Computed values

We ran PET-OMAD-S (machine-learned potential) on cubic GeC$_7$ (P$\bar{4}$3m) and found that its shear modulus (Hill average) is 300.4 GPa, its Young's modulus (Hill average) is 687.8 GPa, its highest zone-centre vibration of the computed cell is 1221 cm⁻¹, its energy of mixing from Ge and C in the Fd-3m structure is 667.6 meV/atom, its Poisson's ratio (Hill average) is 0.145 and its Vickers hardness (empirical estimate) is 45.36 GPa.
When cubic tantalum (Ta) (Im$\bar{3}$m) is calculated with PET-OMat-S (machine-learned potential), the shear modulus (Hill average) is 34.41 GPa, the Young's modulus (Hill average) is 97.27 GPa, the elastic constant C11 is 226.3 GPa, the elastic constant C12 is 167.9 GPa, the elastic constant C44 is 38.42 GPa and the Poisson's ratio (Hill average) is 0.413. In the lab, Ta (Im-3m) shows a shear modulus of 69.2 GPa (bcc, polycrystal, 298 K), a Young's modulus of 180 GPa (bcc), a C11 of 267 GPa (single crystal, 300 K), a C12 of 156 GPa (bcc), a C44 of 82.55 GPa (cubic, single crystal, 298 K) and a Poisson's ratio of 0.35 (bcc, soft annealed).
When trigonal CdZnSSe (P3m1) is calculated with DFT-PBEsol, the shear modulus (Hill average) is 21.44 GPa, the Young's modulus (Hill average) is 57.75 GPa, the elastic constant C11 is 91.26 GPa, the elastic constant C12 is 49.69 GPa and the elastic constant C13 is 42.76 GPa.
We ran PET-OMAD-S (machine-learned potential) on rock-salt lithium fluoride and found that its shear modulus (Hill average) is 56.23 GPa, its Young's modulus (Hill average) is 138.4 GPa, its elastic constant C11 is 143.2 GPa, its elastic constant C12 is 56.67 GPa, its elastic constant C44 is 67.00 GPa and its Poisson's ratio (Hill average) is 0.230. Measurements on LiF (Fm-3m) find a shear modulus of 46 GPa (polycrystal, 298 K), a Young's modulus of 110 GPa, a C11 of 112 GPa (293 K), a C12 of 47.67 GPa (NaCl type, single crystal, 298 K, adiabatic), a C44 of 62.8 GPa (single crystal, 300 K) and a Poisson's ratio of 0.216 (rock salt, 295 K, adiabatic, Hill average from single-crystal constants, ultrasonic pulse).
When Mg3BiSb (C2/m) is calculated with DFT-PBEsol, the shear modulus (Hill average) is 17.60 GPa, the Young's modulus (Hill average) is 46.38 GPa, the highest zone-centre vibration of the computed cell is 279.9 cm⁻¹, the energy of mixing from Mg3Sb2 and Mg3Bi2 in the P-3m1 structure is 2.966 meV/atom, the Poisson's ratio (Hill average) is 0.318 and the longitudinal speed of sound in a polycrystal is 3.622 km/s.
When tetragonal Ti$_2$VCN$_2$ (I4mm) is calculated with PET-OMat-S (machine-learned potential), the shear modulus (Hill average) is 173.1 GPa, the Young's modulus (Hill average) is 427.9 GPa, the elastic constant C11 is 490.8 GPa, the elastic constant C12 is 178.3 GPa, the elastic constant C13 is 145.1 GPa and the elastic constant C33 is 509.5 GPa.
When orthorhombic Al$_2$NP (Pmc2$_1$) is calculated with PET-OMat-S (machine-learned potential), the shear modulus (Hill average) is 64.15 GPa, the Young's modulus (Hill average) is 163.4 GPa, the Poisson's ratio (Hill average) is 0.274, the Vickers hardness (empirical estimate) is 9.686 GPa, the longitudinal speed of sound in a polycrystal is 8.671 km/s and the transverse speed of sound in a polycrystal is 4.840 km/s.
When trigonal InTiAlP$_3$ (P3m1) is calculated with PET-OMat-S (machine-learned potential), the shear modulus (Hill average) is 22.80 GPa, the Young's modulus (Hill average) is 61.68 GPa, the elastic constant C11 is 108.6 GPa, the elastic constant C12 is 50.01 GPa, the elastic constant C13 is 49.81 GPa and the elastic constant C33 is 111.9 GPa.
We ran PBE+D3(BJ) on cubic Sr$_3$MgO$_4$ (Pm$\bar{3}$m) and found that its shear modulus (Hill average) is 64.53 GPa, its Young's modulus (Hill average) is 158.8 GPa, its Poisson's ratio (Hill average) is 0.230, its longitudinal speed of sound in a polycrystal is 6.293 km/s, its transverse speed of sound in a polycrystal is 3.726 km/s and its elastic Debye temperature is 490.9 K.
We ran DFT-PBEsol on zinc-blende ZnSe (F-43m) (-0.8% uniaxial strain along [001]) and found that its shear modulus (Hill average) is 28.71 GPa, its Young's modulus (Hill average) is 75.30 GPa, its energy relative to the unstrained cell is 0.267 meV/atom, its uniaxial stress, positive in tension is -0.420 GPa and its Poisson's ratio (Hill average) is 0.311. Measurements on unstrained ZnSe (F-43m) find a shear modulus of 28.5 GPa (polycrystal) and a Young's modulus of 70.3 GPa. Measurements on unstrained ZnSe (zinc blende, F-43m) find a Poisson's ratio of 0.28.
We ran PET-OMAD-S (machine-learned potential) on delta-Al$_3$Ni$_2$ and found that its shear modulus (Hill average) is 87.56 GPa, its Young's modulus (Hill average) is 215.1 GPa, its elastic constant C11 is 240.6 GPa, its elastic constant C12 is 82.33 GPa, its elastic constant C13 is 64.11 GPa and its elastic constant C33 is 284.5 GPa. Measurements on it find a Young's modulus of 224 GPa.
We ran PET-OMAD-S (machine-learned potential) on cubic ruthenium diselenide (under 4.5 GPa) and found that its shear modulus (Hill average) is 108.0 GPa, its Young's modulus (Hill average) is 266.8 GPa, its elastic constant C11 is 350.1 GPa, its elastic constant C12 is 77.56 GPa, its elastic constant C44 is 92.32 GPa and its Poisson's ratio (Hill average) is 0.236.
We ran PET-OMAD-S (machine-learned potential) on HAlO2 (Pmn21) and found that its shear modulus (Hill average) is 152.3 GPa, its Young's modulus (Hill average) is 353.0 GPa, its Poisson's ratio (Hill average) is 0.159, its longitudinal speed of sound in a polycrystal is 10.28 km/s, its transverse speed of sound in a polycrystal is 6.547 km/s and its elastic Debye temperature is 1120 K. Experiment gives it a shear modulus of 145.2 GPa (single crystal, Brillouin scattering), a longitudinal speed of sound of 10.04 km/s (single crystal, 295 K, Brillouin scattering) and a transverse speed of sound of 6.41 km/s (single crystal, 295 K, Brillouin scattering).
When cubic ScAl$_3$N$_4$ (Pm$\bar{3}$m) is calculated with DFT (LDA), the shear modulus (Hill average) is 204.9 GPa, the Young's modulus (Hill average) is 484.9 GPa, the highest zone-centre vibration of the computed cell is 722.1 cm⁻¹, the energy of mixing from ScN and AlN in the Fm-3m structure is 169.9 meV/atom, the Poisson's ratio (Hill average) is 0.183 and the longitudinal speed of sound in a polycrystal is 11.22 km/s.
When hexagonal AlCu (P6$_3$/mmc) is calculated with MACE-MPA-0 (machine-learned potential), the shear modulus (Hill average) is 53.09 GPa, the Young's modulus (Hill average) is 138.8 GPa, the elastic constant C11 is 175.2 GPa, the elastic constant C12 is 81.48 GPa, the elastic constant C13 is 84.65 GPa and the elastic constant C33 is 238.5 GPa. In the lab, AlCu (body-centred orthorhombic) shows a Young's modulus of 138 GPa.
When NbMo2Al (P4/mmm) is calculated with SevenNet-0 (machine-learned potential) (remark: doubtful: it relaxed to a cell whose proportions differ from the given one's by over 8%), the shear modulus (Hill average) is 38.87 GPa, the Young's modulus (Hill average) is 108.9 GPa, the elastic constant C11 is 228.6 GPa, the elastic constant C12 is 171.1 GPa, the elastic constant C13 is 159.0 GPa and the elastic constant C33 is 216.3 GPa.
We ran PET-OMAD-S (machine-learned potential) on L12 Cu$_3$Pd and found that its shear modulus (Hill average) is 55.69 GPa, its Young's modulus (Hill average) is 150.2 GPa, its highest zone-centre vibration of the computed cell is 244.4 cm⁻¹, its energy of mixing from Pd and Cu in the Fm-3m structure is -96.28 meV/atom, its Poisson's ratio (Hill average) is 0.348 and its longitudinal speed of sound in a polycrystal is 4.866 km/s.
We ran PET-OMAD-S (machine-learned potential) on trigonal TaZr$_2$C$_2$N (P3m1) and found that its shear modulus (Hill average) is 151.3 GPa, its Young's modulus (Hill average) is 376.1 GPa, its elastic constant C11 is 440.1 GPa, its elastic constant C12 is 131.8 GPa, its elastic constant C13 is 163.1 GPa and its elastic constant C33 is 396.0 GPa.
When rock-salt NaBr (Fm-3m) is calculated with DFT-PBE, the shear modulus (Hill average) is 11.28 GPa, the Young's modulus (Hill average) is 28.33 GPa, the elastic constant C11 is 38.42 GPa, the elastic constant C12 is 9.87 GPa, the elastic constant C44 is 9.63 GPa and the Poisson's ratio (Hill average) is 0.256. Experiment gives NaBr (Fm-3m) a shear modulus of 11.6 GPa, a Young's modulus of 29 GPa, a C11 of 39.7 GPa (300 K), a C12 of 10.13 GPa (NaCl type, single crystal, 298 K, adiabatic), a C44 of 9.96 GPa (cubic, single crystal, 298 K) and a Poisson's ratio of 0.26.
When rhombohedral Ba$_2$CuO$_2$Cl (R$\bar{3}$m) is calculated with DFT-PBEsol, the shear modulus (Hill average) is 15.33 GPa, the Young's modulus (Hill average) is 41.59 GPa, the elastic constant C11 is 75.53 GPa, the elastic constant C12 is 41.92 GPa and the elastic constant C13 is 34.06 GPa.
We ran PET-OMAD-S (machine-learned potential) on BaSrMo2O8 (I-4) and found that its shear modulus (Hill average) is 27.76 GPa, its Young's modulus (Hill average) is 72.73 GPa, its highest zone-centre vibration of the computed cell is 877.4 cm⁻¹, its energy of mixing from BaMoO4 and SrMoO4 in the I41/a structure is 8.544 meV/atom, its Poisson's ratio (Hill average) is 0.310 and its longitudinal speed of sound in a polycrystal is 4.541 km/s.
We ran PET-OMAD-S (machine-learned potential) on monoclinic B$_4$PN$_3$ (Cm) and found that its shear modulus (Hill average) is 232.2 GPa, its Young's modulus (Hill average) is 544.2 GPa, its highest zone-centre vibration of the computed cell is 1100 cm⁻¹, its energy of mixing from BN and BP in the P63mc structure is 464.7 meV/atom, its Poisson's ratio (Hill average) is 0.172 and its Vickers hardness (empirical estimate) is 35.06 GPa.
When trigonal Al$_4$As$_3$Sb (P3m1) is calculated with DFT-PBEsol, the shear modulus (Hill average) is 34.64 GPa, the Young's modulus (Hill average) is 88.45 GPa, the elastic constant C11 is 116.5 GPa, the elastic constant C12 is 44.98 GPa and the elastic constant C13 is 33.61 GPa.
We ran PET-OMAD-S (machine-learned potential) on trigonal SrSn$_2$Si$_2$ (P$\bar{3}$m1) and found that its shear modulus (Hill average) is 26.58 GPa, its Young's modulus (Hill average) is 66.67 GPa, its elastic constant C11 is 81.95 GPa, its elastic constant C12 is 44.30 GPa, its elastic constant C13 is 24.24 GPa and its elastic constant C33 is 65.67 GPa.